Calculated properties

At the DFT (LDA) level, a sheet of α-GeSe in Pnma (2 layers) shows an electron affinity of 4.1 eV. As measured, GeSe (Pnma) has an electron affinity of 4.27 eV (ionisation energy less the band gap).
According to DFT (LDA), the GaAl2P3 (010) surface in Imm2 (film thickness 11.6 Å) has an electron affinity of 4.4 eV.
At the vdW-DF-C09 level, the InGaNSb (11-20) surface in R3m (film thickness 3.9 Å) shows an electron affinity of 3.4 eV.
At the r2SCAN+D3(BJ)-ATM level, the Cu2GaAlO4 (11-20) surface in P-3m1 (film thickness 7.4 Å) shows an electron affinity of 3.4 eV.
At the PBE+D3(BJ) level, a sheet of BiSbSeTe2 in R3m (1 ML) (remark: doubtful) shows an electron affinity of 4.3 eV.
At the r2SCAN+D3(BJ) level, a sheet of Bi3SbS2Te4 in Cm (1 layer) (remark: doubtful) shows an electron affinity of 4.3 eV.
According to hybrid DFT (HSE06), the In2WO6 (001) surface in P42/mnm (film thickness 4.8 Å) has an electron affinity of 3.7 eV.
According to HSE06@PBE, the In2AlPAs2 (010) surface in Cm (film thickness 6.3 Å) has an electron affinity of 4.4 eV.
At the DFT (LDA) level, the Hg2AsI (11-20) surface in R3m (film thickness 4.5 Å) shows an electron affinity of 3.9 eV.
According to DFT (LDA), a sheet of GeC in P63/mmc (1 layer) has an electron affinity of 3.1 eV.
At the DFT (r2SCAN) level, the wurtzite magnesium selenide (11-20) surface (film thickness 6.3 Å) shows an electron affinity of 2.9 eV.
At the DFT (LDA) level, the Se2SiO6 (010) surface in P21/c (film thickness 6.5 Å) shows an electron affinity of 4.8 eV.